AuAl4Si (gold aluminum silicide) (space group No. 123) / DFT-PBEsol / formation energy: -0.18 eV per atom
Ga2AlBSb4 (space group P3m1) / vdW-DF3-opt1 / formation energy: 0.12 eV per atom
MgLaCd2 (space group Fm-3m) / DFT-HSE06 (remark: doubtful: it includes the strain energy of another functional's geometry) / formation energy: -0.38 eV per atom
BaCa2P2 (barium calcium phosphide) (space group No. 164) / DFT-PBEsol / formation energy: -1.14 eV per atom
intermetallic MgTaIrZn (space group No. 216) / BLYP / formation energy: -0.46 eV per atom
Cr3Si-type Mo3Si / OFR2 / formation energy: -0.31 eV per atom [expt.: formation enthalpy = -116.4 kJ/mol, or -0.3016 eV/atom (298 K, Knudsen effusion)]
intermetallic MgTaNi2 (space group No. 123) / mBEEF / formation energy: -0.22 eV per atom
ordered Hf0.5Ti1.5SiC3 (space group No. 156) / DFT (LDA) (remark: doubtful: it includes the strain energy of another functional's geometry) / formation energy: -0.07 eV per atom